Simulation summary

Task: estimate the HSE06 result for tetragonal AgCuInGaSe4 (I-4, #82).
Answer: calculated largest spacing between adjacent energy levels near the Fermi level 1.043 eV and calculated ε(lowest unoccupied) − ε(highest occupied) 1.043 eV

Task: estimate the PET-OMat-S (machine-learned potential) result for orthorhombic ordered Ga0.5Al0.5P0.25Sb0.5As0.25 (Pmm2, #25).
Answer: arithmetic mean of the Voigt and Reuss shear moduli 33.66 GPa, isotropic Young's modulus in the Voigt–Reuss–Hill (VRH) scheme 84.11 GPa, ω_max(Γ) of the simulation cell 380.7 cm⁻¹, mixing enthalpy with respect to Pmm2 Ga2Al2PAs3 and Pmm2 Ga2Al2PSb3 24.26 meV/atom, Voigt-Reuss-Hill Poisson ratio ν_VRH 0.250 and Vickers hardness predicted by an empirical model 5.082 GPa

Task: estimate the HSE06 result for the point defect Sb_P^{0} (site 3 of 3) in trigonal ordered GaP0.375As0.25Sb0.375 (P3m1, #156) (48-atom host supercell).
Answer: calculated ε(lowest unoccupied) − ε(highest occupied) 0.036 eV

Q: What does HISS give for tetragonal Ir5In2Sn5 (I4mm, #107) (remark: doubtful: the average over energy may be far from the value at the Fermi level itself, and can even change the other way)?
A: The density of states within about 0.4 eV of the Fermi energy is 0.313 states/eV per atom.

Q: What does HSE06 give for the monoclinic Ba3Pt7Ga2 (100) surface (C2/m, #12) (13.8-Å-thick slab)?
A: The calculated band gap Eg is 0.0 eV.

Q: What does r²SCAN+SOC give for the point defect Sb_Sn in monoclinic Nb5Sn (C2/m, #12) (1 out of 4)?
A: The density of states within about 0.4 eV of the Fermi energy is 0.802 states/eV per atom.

Q: What does HSE06 give for monoclinic ZnAl5 (P2/m, #10)?
A: The calculated band gap Eg is 0.0 eV.

Q: What does LDA give for orthorhombic Mg3SiGe (Pmc21, #26) (remark: doubtful: it includes the strain energy of another functional's geometry)?
A: The mixing enthalpy with respect to P4/mbm Mg3Si2 and P4/mbm Mg3Ge2 is 3.868 meV/atom.

Q: What does PBEsol give for the point defect V_Si^{0} in tetragonal MnFeSi2 (P4/mmm, #123) (32-atom host supercell)?
A: The density of states within about 0.4 eV of the Fermi energy is 0.738 states/eV per atom, the spin polarization near the Fermi level is -23.47 %, the net spin magnetic moment per cell is 7.12 μB and the highest spin magnetic moment among all atomic sites is 1.276 μB.

Q: What does PET-OMAD-S (machine-learned potential) give for a neutral Ge-on-Sn antisite (site 1 of 2) in Sn2Si6C7Ge (Cm) (32-atom cell, from the pure elements)?
A: The E_f is -1.0 eV.

Task: estimate the r2SCAN result for a (110) slab of Ba2AuP (approximately 8 Å thick, indexed in the ordered unit cell, with As on the outermost P sites).
Answer: E_vac − E_VBM 3.0 eV

Q: What does r²SCAN+rVV10 give for trigonal CoNi2Cu2 (P-3m1, #164)?
A: The density of states within about 0.2 eV of the Fermi energy is 0.775 states/eV per atom, the spin polarization near the Fermi level is -62.15 % and the highest spin magnetic moment among all atomic sites is 1.974 μB.

Q: What does TASK give for the tetragonal K2CdSnS4 (001) surface (I-42m, #121) (13.4-Å-thick slab)?
A: The calculated band gap Eg is 1.2 eV.
As measured, bulk K2CdSnS4 (monoclinic) has a band gap of 2.2 eV.

Task: estimate the r2SCAN result for the point defect N_O (next to 1 H and 1 P) in ferroelectric RDP (1 out of 16).
Answer: length of lattice vector a 10.87 angstrom, b 10.80 angstrom, c-axis lattice parameter 7.326 angstrom, average distance from the impurity site to the 2 nearest atoms 1.361 angstrom and lattice volume change on a per-atom basis 1.099 %

Task: estimate the TM result for a neutral Rh vacancy in MgRh2Si (Cmcm) (24-atom cell).
Answer: density of states within about 0.4 eV of the Fermi energy 0.501 states/eV per atom

Q: What does PBEsol give for the orthorhombic Sr2Au (001) surface (Pnnm, #58) (11.2-Å-thick slab)?
A: The surface energy γ is 0.6 J m-2.

Task: estimate the HSE06+D3(BJ) result for a neutral S vacancy (site 5 of 6) in Sn5S6Se4 (P3m1) (45-atom cell, from the pure elements) (remark: doubtful: it includes the strain energy of another functional's geometry).
Answer: E_f 1.9 eV

Q: What does HSE06 give for W substituting for Si in Hf5Si3 (P63/mcm) (1 in 12)?
A: The density of states within about 0.4 eV of the Fermi energy is 0.420 states/eV per atom.

Task: estimate the r²SCAN+rVV10 result for Pt substituting for Rh (site 3 of 3) in Ru5Rh3Co4 (P3m1) (16.7% Pt).
Answer: density of states within about 0.4 eV of the Fermi energy 0.957 states/eV per atom, spin polarization near the Fermi level -15.06 %, net spin magnetic moment per cell 15.46 μB and highest spin magnetic moment among all atomic sites 2.053 μB

Task: estimate the r²SCAN+rVV10+SOC result for the ilmenite-type calcium tin oxide (10-11) surface (4.5-Å-thick slab).
Answer: E_vac − E_VBM 4.8 eV
When CaSnO3 (Pnma) is measured, the ionisation energy is 8.305 eV (film, 12 nm, in situ UPS).

Task: estimate the r²SCAN+D3(BJ) result for Al3InGa6P10 (P1).
Answer: hole effective mass (harmonic mean over directions) 0.267 m_e

Q: What does PBEsol give for monoclinic K2CdGeSeS3 (Cm, #8)?
A: The hole effective mass (harmonic mean over directions) is 0.786 m_e and the mixing enthalpy with respect to I-42m K2CdGeSe4 and I-42m K2CdGeS4 is 3.551 meV/atom.

Q: What does r2SCAN give for the orthorhombic Fe4Co (010) surface (Fmmm, #69) (7.9-Å-thick slab)?
A: The highest spin magnetic moment among all atomic sites is 3.027 μB.

Q: What does HSEsol give for monoclinic potassium manganese trifluoride (P21/m, #11) (remark: not the ground state)?
A: The highest spin magnetic moment among all atomic sites is 4.446 μB.
As measured, KMnF3 (Pnma) has an ordered moment of 4.8 μB (for Mn, give or take 0.2, at 10 K, by neutron diffraction, on a powder).